First-principles data

| compound | symmetry | system | lab value | functional | calculated Eg [eV] |
|---|---|---|---|---|---|
| BaLaS₂Br | P4/nmm | - | - | TASK | 0.00 |
| Cd₂Hg₄Se₃S₃ | P1 | +2% (010) biaxial strain, out-of-plane dimension fixed | - | hybrid DFT (HSE06) | 0.53 |
| ZrNbSi₂ | P-6m2 | P = 5 GPa | - | PBEsol+DMFT | 0.00 |
| Cu₃AsS₄ | P-43m | - | Cu3AsS4 (Pmn21): band gap 1.24 eV | AM05 | 0.00 |
| Nb3B4 | Immm | +2% biaxial strain in the (100) plane | unstrained Nb3B4 (Immm): band gap 0 eV (metallic, no gap) | DFT (LDA) | 0.00 |
| In₂Pb₅ | R-3m | - | - | rMS-RPBEl | 0.00 |
| MgAl₁₀O₁₆ | R3m | uniaxially strained by +1.6% along [1-100] | - | evGW0@r²SCAN | 7.79 |
| gamma-cesium lead iodide | Pnma | (001) biaxial strain, ε = +1.5% | - | hybrid DFT (HSE06) | 3.20 |
| MoSn₂S₅Se | P3m1 | - | - | HSEsol | 0.00 |
| SrTiV2O8 | P-3m1 | started as P-3 | - | RS-DDH | 4.26 |
| Ge₈SiC₇ | P3m1 | P = 1.5 GPa | - | rev-vdW-DF2 | 0.00 |
| Mn₂Al | I4/mmm | +1% (110) biaxial strain, out-of-plane dimension fixed | - | DFT (r2SCAN) | 0.00 |
| K2Ag2TiSe4 | C222 | - | - | DFT (LDA) | 1.26 |
| SrInAlSe₄ | P4/nbm | at the lattice parameters of SrGaAlSe₄ | - | DFT (r2SCAN) | 2.28 |
| Y4P3Bi | Cmmm | - | - | MS-PBEl | 0.00 |
| BaSrY₂O₅ | P-1 | - | - | DFT-PBEsol | 3.03 |